Computed values

- CuSe2NbO7 (space group Cmcm): PBE+D3(BJ) V/N 13 Å^3/atom
- WCo2 (space group P-3m1): PW91 DOS near EF (about ±0.2 eV) 1.341 states/eV per atom, average Fermi velocity 2.799 10⁵ m/s, spin polarisation near the Fermi level -40.52 %, maximum site-projected spin moment 1.250 μB
- wurtzite AlN (space group P63mc): PET-OMat-S+D3(BJ) (machine-learned potential) transverse wave speed cT in a polycrystalline solid 6.146 km/s, Debye temperature (elastic) 929.4 K; vs experiment: transverse speed of sound 6360 m/s, Debye temperature 950 K (wurtzite, 0 K, calorimetric)
- ReRu (space group Pm-3m): LAK (remark: doubtful) magnetic moment 1.1 μB/atom
- trigonal Te (space group P3121), +4.5% shear strain between [1-100] and [0001]: optB88-vdW (remark: without LO-TO splitting) highest Γ-point phonon frequency 128 cm^-1; vs experiment: unstrained Te (P3121): highest zone-centre phonon 141.2 cm⁻¹ (powder, Raman)
- HfZr2TiO8 (space group C222): PBEsol electron effective mass m* 0.83 m_e
- PbSnSe2 (space group Pmm2): PBE V/N 29 Å^3/atom
- PbO (space group P4/nmm), on the lattice of SnO: r2SCAN+rVV10 calculated band gap 0.5 eV; vs experiment: unstrained PbO (P4/nmm): band gap 1.94 eV (300 K, optical absorption)
- ZnPbO2 (space group P4mm), +0.8% uniaxial strain along [110]: vdW-DF-cx (remark: doubtful: it relaxed to a cell whose proportions differ from the given one's by over 8%) V/N 15 Å^3/atom
- quartz-type GeO2: SevenNet-l3i5+D3(BJ) (machine-learned potential) V/N 14 Å^3/atom; vs experiment: volume 13.54 Å³/atom (298 K, diffraction)
- Mn3Pt (space group P-4m2): SevenNet-l3i5 (machine-learned potential) (remark: doubtful) V/N 12 Å^3/atom; vs experiment: Mn3Pt (Pm-3m): volume 14.08 Å³/atom (diffraction)
- lonsdaleite Ge, +3.6% biaxial strain in the (0001) plane, other dimensions held: LDA lowest zone-center optical phonon frequency (negative if imaginary) 56.33 cm^-1
- MoS2, sheet: PBE electron affinity χ 4.3 eV
- Al2TeSe (space group R3m), on the lattice of Ga2TeSe: PBE+D3(BJ) calculated smallest valence-to-conduction band gap at the same k-point 0.914 eV
- otavite (CdCO3): MACE-MPA-0 (machine-learned potential) (remark: without LO-TO splitting) highest Γ-point phonon frequency 1350 cm^-1; vs experiment: highest zone-centre phonon 1393 cm⁻¹ (powder, Raman at ambient conditions)
- Y2ScAlN4 (space group R3m), R3m order with 10% unlike pairs: PET-OMat-S+D3(BJ) (machine-learned potential) V/N 12 Å^3/atom
- AuCu9In2 (space group P3m1): AM05 (remark: doubtful: it includes the strain energy of another functional's geometry) E_form 0.3 eV per atom
- Ti2Fe4SnC (space group P4/mmm), -3.6% biaxial strain in the (100) plane, other dimensions held: r2SCAN density of states at the Fermi energy 0.049 states/eV per atom, ΔE vs. the undeformed cell 55.08 meV atom⁻¹, mean biaxial stress (tension positive) -23.12 GPa
- CdSnSe2 (space group P3m1), on the lattice of CdZnSe2: LDA DOS near EF (about ±0.2 eV) 0.238 states/eV per atom, average Fermi velocity 5.701 10⁵ m/s
- HfNb (space group Pm-3m): PBEsol mass density 11.76 g/cc, average nearest-neighbor distance 2.920 Å, lattice parameter a 3.372 Å, smallest separation between any niobium atom and another atom 2.920 Å
- FeTaS4 (space group P-6m2): PBE+D3(BJ) E_form -0.8 eV per atom
- orthorhombic ZnSiN2 (space group Pna21), +2.4% biaxial strain in the (010) plane, other dimensions held: PBEsol ΔE vs. the undeformed cell 17.43 meV atom⁻¹, mean biaxial stress (tension positive) 10.96 GPa
- LiCdH2 (space group P4/mmm), at 10 GPa: PBEsol DOS near EF (about ±0.2 eV) 0.151 states/eV per atom, average Fermi velocity 10.02 10⁵ m/s
- B2Te3 (space group R-3c): r2SCAN+rVV10 directional harmonic mean hole mass ⟨1/mh*⟩⁻¹ 0.345 m_e